Calculated properties

## Ca2ZrO4 (I4/mmm)
vdW-DF results
theoretical smallest direct gap: 3.414 eV

## CdAlBr5 (Immm)
SCAN results
theoretical smallest direct gap: 0.752 eV

## Ca3GeO (Imma), -1% uniaxial strain along [100]
r2SCAN results
theoretical smallest direct gap: 0.362 eV
experiment: Ca3GeO (Imma): optical gap 0.8 eV (from a Tauc plot for a direct gap, at room temperature, by diffuse reflectance, on a pressed powder)

## Mg2SnSiN4 (I-4), -3% biaxial strain in the (001) plane
DSH results
theoretical smallest direct gap: 4.436 eV

## Ga2In2B4AsP7 (P1), ordered P1 structure with 25% unlike-atom pairs
GW (G0W0@HSE06) results
theoretical smallest direct gap: 0.882 eV

## In4ZnAs4S (R3m)
HSE06 results
theoretical smallest direct gap: 0.584 eV

## SnZnAgNaS4 (I-4), biaxial ε∥ = +1%, (100) plane
PBEsol+U results
theoretical smallest direct gap: 0.936 eV

## cubic CaSiO3 perovskite (Pm-3m), -2.25% biaxial strain in the (001) plane, other dimensions held
HSE06 results
theoretical smallest direct gap: 7.662 eV
direction-averaged hole mass mh (harmonic mean): 0.852 m0
strain energy: 18.07 meV per atom
average in-plane stress (tensile positive): -14.45 GPa

## C12H24N2Se2 (P-1)
PBEsol+D3(BJ) results
theoretical smallest direct gap: 1.636 eV

## Bi3Mg4K (R-3m)
TASK results
theoretical smallest direct gap: 1.277 eV

## alpha-Cu2BaSe2
BEEF-vdW results
theoretical smallest direct gap: 0.559 eV
experiment: band gap 1.63 eV (diffuse reflectance)

## YGaCl6 (Fm-3m)
HSE06 results
theoretical smallest direct gap: 3.712 eV
arithmetic mean of the Voigt and Reuss shear moduli: 20.74 GPa
Young's modulus E in the Hill approximation: 53.79 GPa
elastic stiffness constant C11: 102.1 GPa
elastic stiffness constant C12: 15.10 GPa
elastic stiffness constant C44: 11.99 GPa